First-principles data

Task: estimate the vdW-DF2 result for Au8S (F-43m, No. 216) (at 2 GPa).
Answer: near-Fermi-level density of states (DOS, window half-width ≈ 0.2 eV) 0.134 states/eV per atom

Q: What does r2SCAN+rVV10 give for Sn2SSe (Pmn2_1, No. 31)?
A: The atomic volume is 26 Å³/atom.

Q: What does SevenNet-0 (machine-learned potential) give for rocksalt ScP?
A: The arithmetic mean of the Voigt and Reuss shear moduli is 47.42 GPa, the Hill Young's modulus EH is 121.4 GPa, the elastic stiffness coefficient c11 is 211.1 GPa, the elastic stiffness coefficient c12 is 32.30 GPa, the elastic stiffness coefficient c44 is 30.14 GPa and the Poisson's ratio (Voigt–Reuss–Hill average) is 0.280.

Task: estimate the rev-vdW-DF2 result for Ga4TeSe2S (Cm, No. 8).
Answer: min. Se–1NN distance 2.464 Å and largest Se–ligand distance in the first coordination shell 2.472 Å

Q: What does revPBE give for HfWMo2N4 (P2/m) (at 6 GPa)?
A: The calculated E_gap is 0.0 eV.

Task: estimate the SevenNet-0 (machine-learned potential) result for RuCo2NiSi8 (R3m) (-3% uniaxial strain along [11-20]).
Answer: atomic volume 14 Å³/atom

Q: What does DFT-PBE give for a two-dimensional (2D) nanosheet of FeSe (-0.8% biaxial strain in its plane) (remark: doubtful)?
A: The vacuum work function is 4.3 eV.

Q: What does DFT (LDA) give for a two-dimensional (2D) nanosheet of BiSbSe2Te?
A: The electron affinity is 5.0 eV.

Task: estimate the WC result for Nb3HfO8 (C222).
Answer: atomic volume 12 Å³/atom

Task: estimate the DFT-PBEsol result for NbTa3 (P4/mmm, No. 123).
Answer: atomic volume 18 Å³/atom

Task: estimate the DFT-PBE result for HfSiO4 (R-3m) (+0.75% biaxial strain in the (0001) plane).
Answer: E_strained − E_unstrained 1.051 meV atom⁻¹ and half-trace of the in-plane stress tensor (compression negative) 1.062 GPa

Q: What does DFT (LDA) give for Cs2AgYF6 (Fm-3m)?
A: The low-frequency dielectric constant is 12.

Task: estimate the DFT (r2SCAN) result for In3GaP2As2 (Cm, No. 8) (-1% uniaxial strain along [010]).
Answer: lattice parameter along the a axis 13.82 Å, cell length b 4.123 Å, c lattice constant 7.257 Å, mass density 5.100 g/cc, average nearest-neighbour interatomic distance 2.482 Å and min. In–1NN distance 2.544 Å

Task: estimate the PET-OMat-S (machine-learned potential) result for VMnB4 (Pmmm, No. 47).
Answer: ΔEf -0.5 eV/atom

Task: estimate the PET-OMAD-S (machine-learned potential) result for SrSnNbTiO6 (F-43m) (+1.5% biaxial strain in the (001) plane).
Answer: E_strained − E_unstrained 6.105 meV atom⁻¹ and half-trace of the in-plane stress tensor (compression negative) 5.124 GPa

Task: estimate the DFT-PBE result for GeBi2Se2Te2 (Pmm2, No. 25).
Answer: atomic volume 33 Å³/atom

Q: What does DFT-PBEsol give for ScZnInO4 (R3m) (remark: without LO-TO splitting)?
A: The ω_max(Γ) is 622 cm⁻¹.

Task: estimate the PBEsol0 result for HfSnGe2O8 (Cm) (on the lattice of HfTiGe2O8).
Answer: calculated E_gap 4.9 eV

Q: What does DFT (r2SCAN) give for TiTa (Cmmm, No. 65) (-1% biaxial strain in the (010) plane)?
A: The electronic density of states at the Fermi level N(EF) is 1.693 states/eV per atom, the Fermi-surface average of vF is 3.607 10⁵ m/s, the E_strained − E_unstrained is 2.116 meV atom⁻¹ and the half-trace of the in-plane stress tensor (compression negative) is -2.008 GPa.

Task: estimate the PET-OMat-S (machine-learned potential) result for TiSiO4 (I-4, No. 82).
Answer: atomic volume 21 Å³/atom

Q: What does DFT-PBE give for PtPdSi2 (Pmn2_1, No. 31) (+3% uniaxial strain along [010])?
A: The near-Fermi-level density of states (DOS, window half-width ≈ 0.2 eV) is 0.247 states/eV per atom.

Q: What does DFT-PBEsol give for Si2GeO6 (C2, No. 5)?
A: The conduction-band effective mass is 0.52 m₀.

Q: What does DFT-PBE give for willemite-II Si3N4 (I-43d, No. 220) (+2% biaxial strain in the (001) plane)?
A: The calculated Eg^dir is 4.070 eV.
Experiment gives unstrained Si3N4 (cubic spinel, Fd-3m) a band gap of 4.8 eV (powder, soft X-ray absorption and emission spectroscopy).

Q: What does GFN1-xTB (tight binding) give for GeSi11 (Pmm2, No. 25) (+2% uniaxial strain along [010]) (remark: without LO-TO splitting)?
A: The ω_max(Γ) is 439 cm⁻¹.

Q: What does WC give for NbAs (P63/mmc)?
A: The near-Fermi-level density of states (DOS, window half-width ≈ 0.2 eV) is 0.397 states/eV per atom, the Fermi-surface average of vF is 3.221 10⁵ m/s and the structural energy difference relative to the I41md form is 56.33 meV atom⁻¹.

Task: estimate the PET-OMat-S (machine-learned potential) result for Al4P2AsSb (Pmm2, No. 25) (at 1.5 GPa).
Answer: atomic volume 23 Å³/atom

Q: What does DFT-PBEsol give for SnSi4C5 (P3m1, No. 156)?
A: The hole effective mass (harmonic mean over directions) is 0.602 m₀, the arithmetic mean of the Voigt and Reuss shear moduli is 152.0 GPa, the Hill Young's modulus EH is 363.1 GPa, the elastic stiffness coefficient c11 is 421.3 GPa and the elastic stiffness coefficient c12 is 100.1 GPa.

Task: estimate the DFT-PBE result for Mg2WB6 (P6/mmm, No. 191) (remark: doubtful: it includes the strain energy of another functional's geometry).
Answer: ΔEf -0.1 eV/atom

Q: What does DFT-PBEsol give for IrCoNi2Al4 (Pmmm, No. 47)?
A: The lattice parameter along the a axis is 2.897 Å, the cell length b is 5.774 Å, the c lattice constant is 5.775 Å, the mass density is 8.188 g/cc and the average nearest-neighbour interatomic distance is 2.480 Å.

Q: What does optB88-vdW give for WMo5N6 (C2/m, No. 12)?
A: The calculated E_gap is 0.0 eV.

Q: What does SevenNet-0 (machine-learned potential) give for NiSiAs (F-43m, No. 216)?
A: The ΔEf is -0.2 eV/atom.

Task: estimate the DFT (r2SCAN) result for C15 TaCo2 (+3.6% uniaxial strain along [001]).
Answer: calculated E_gap 0.0 eV